Computed values

Q: What does PBE+U give for monoclinic GdTaO₄ in P2/c?
A: The maximum local spin moment is 6.840 μ_B.

Task: estimate the GFN1-xTB (tight binding) result for cubic Sn₇C in P4̄3m.
Answer: mean atomic volume 28.1 Å3/atom

Task: estimate the RPBE result for hcp Mg in P63/mmc.
Answer: basal-plane resistivity scaling figure of merit (ρ_0λ) 10.03 10⁻¹⁶ Ω m² and ρ_0 × λ (∥ c) 9.058 10⁻¹⁶ Ω m²

Q: What does PBEsol give for 3C-BaCrO₃ (remark: not the ground state)?
A: The density of states within about 0.2 eV of the Fermi energy is 0.670 states/eV per atom, the spin polarisation near the Fermi level is 99.09 % and the maximum local spin moment is 1.633 μ_B.

Q: What does vdW-DF-cx give for CdCl2-type CoCl₂?
A: The lowest zone-center optical phonon frequency (negative if imaginary) is 164.3 cm-1.

Q: What does PET-MAD-S 1.6 (machine-learned potential) give for monoclinic ZrTa₂C₃ in C2/m (C2/m order with 44% unlike pairs)?
A: The mean atomic volume is 11.7 Å3/atom.

Q: What does r2SCAN give for triclinic K₂CrI₆O₁₈ in P1̄?
A: The maximum local spin moment is 2.080 μ_B.

Task: estimate the PBE result for tetragonal Cs₃TiF₇ in P4/mbm.
Answer: a-axis lattice constant 8.645 angstrom, lattice constant c 6.367 angstrom, density 4.045 g/cc and avg. NN distance r_NN 2.330 angstrom
Measurements on it find a = 8.473, c = 6.313 Å (diffraction).

Task: estimate the PET-OMat-S (machine-learned potential) result for delafossite CuTaN₂ in R3̄m.
Answer: E_f -0.60 eV/atom

Q: What does HSE06@PBE give for trigonal ordered In₀.₇₅Ga₀.₂₅Se₀.₅S₀.₅ in P3m1 (-3% biaxial strain in the (0001) plane)?
A: The computed minimum direct band gap is 1.833 eV.

Task: estimate the LDA result for orthorhombic TaTiSi₂ in Cmmm (+0.8% biaxial strain in the (010) plane).
Answer: mean atomic volume 14.7 Å3/atom

Q: What does SevenNet-l3i5 (machine-learned potential) give for rhombohedral GaP in R3̄m?
A: The mean atomic volume is 21.0 Å3/atom.
When GaP (F-43m) is measured, the volume is 20.24 Å³/atom (diffraction).